DFT results

Calculations on Mg2AsI [R3m] (+3% biaxial strain in the (0001) plane, other dimensions held) with DFT (PBEsol) yield a frequency of the lowest Γ-point optical mode (negative values denote imaginary frequencies) of 43.02 cm⁻¹.

With DFT (PBE), we obtain for Cr3SiP [Pnma] a net magnetization of 0.31 μB/atom.

With DFT (PBE), we obtain for MgP2Cr2O10 [P1] a formation enthalpy of -2.19 eV per atom.

Calculations on MoNbN2 [P3m1] with r2SCAN meta-GGA yield a near-Fermi-level density of states (DOS, window half-width ≈ 0.2 eV) of 0.317 states/eV per atom.

Calculations on a nanosheet of molybdenum trioxide (+1.6% biaxial strain in its plane) with revPBE yield a computed minimum direct band gap of 3.006 eV.

As measured, unstrained Al2Ru (Fddd) has a density of 6.206 g/cm³ (X-ray). Calculations on Al2Ru [I4/mmm] (+1% biaxial strain in the (001) plane) with DFT (PBEsol) yield a lattice parameter a of 3.158 Å, a c lattice constant of 8.363 Å, a crystal density of 6.172 g cm⁻³, an avg. NN distance rNN of 2.604 Å, a distance from ruthenium to the closest atom in its first coordination shell of 2.604 Å and a longest Ru–neighbour distance in the first coordination sphere of 3.158 Å.

Calculations on AgLiP2S6 [C2] with PW91 yield an effective mass of electrons of 1.65 m_e.

Calculations on TiCdO2Se [P4/mmm] with DFT (PBEsol) yield a crystal density of 5.824 g cm⁻³, an avg. NN distance rNN of 2.214 Å, a lattice parameter a of 3.804 Å, a c lattice constant of 5.345 Å and a mean Se-site bond distance (CN = 6) of 2.684 Å.

With DFT (PBE), we obtain for Pd2Ag3Cu2Ga [Pmmm] (on the lattice of Ni2Ag3Cu2Ga) a total density of states (TDOS) at EF of 0.217 states/eV per atom.

With r²SCAN+rVV10, we obtain for WNbSr2O6 [P4/m] (at 4 GPa) a near-Fermi-level density of states (DOS, window half-width ≈ 0.2 eV) of 0.237 states/eV per atom.

Calculations on SnNiCuAu [Pmn21] (+0.5% uniaxial strain along [001]) with DFT (PBE) yield an average volume per atom of 15.6 A^3/atom.

With DFT (PBEsol), we obtain for a nanosheet of BiSb3Se2Te4 (+1% uniaxial strain along a shortest lattice vector, other dimensions held) a computed minimum direct band gap of 0.905 eV.

Calculations on MoWN2 [Pmm2] with DFT (PBE) yield a frequency of the lowest Γ-point optical mode (negative values denote imaginary frequencies) of 97.35 cm⁻¹.

When unstrained Re3B (Cmcm) is measured, the volume is 12.21 Å³/atom (diffraction). Calculations on Re3B [Cmcm] (+2% uniaxial strain along [100]) with DFT (PBE) yield an average volume per atom of 12.6 A^3/atom.

With r2SCAN meta-GGA, we obtain for a nanosheet of titanium diselenide (on the lattice of SnSe2) a conduction band minimum below the vacuum level of 5.52 eV.

With DFT (PBE), we obtain for Hg2Sn2Se3Te [Pmmm] a formation enthalpy of -0.22 eV per atom.

With DFT (PBE), we obtain for ZrMoSi4 [P2] (+0.8% uniaxial strain along [001]) an average volume per atom of 15.1 A^3/atom.

Calculations on Sn2CuPt [Pnnm] (-1.5% biaxial strain in the (001) plane) with DFT (PBE) (remark: doubtful) yield an εzz (z normal to the (001) plane) of 1.587 %.

Calculations on PtSn2ZrSe8 [C2/m] (+4.5% shear strain between [001] and [010]) with PBE0 yield a computed energy band gap of 1.39 eV.

With PW91, we obtain for Sc2BiLuO6 [R32] a mh* (harmonic average over directions) of 3.065 m_e.

Calculations on CdHg4ZnS6 [Cm] with PET-OMat-S (machine-learned potential) yield a formation enthalpy of -0.32 eV per atom.

With DFT (PBEsol), we obtain for Tl2Sc3La3C2 [P-4m2] a lattice parameter a of 4.805 Å, a c lattice constant of 9.822 Å, a crystal density of 7.208 g cm⁻³ and an avg. NN distance rNN of 2.555 Å.

Calculations on L10 GaMn with MACE-MPA-0 (machine-learned potential) yield a formation enthalpy of -0.16 eV per atom.

Calculations on SmAlGe [I41md] with DFT (PBE) yield a near-Fermi-level density of states (DOS, window half-width ≈ 0.2 eV) of 3.666 states/eV per atom, a spin polarization near EF of 90.41 % and a maximum atom-resolved spin moment of 5.550 μ_B.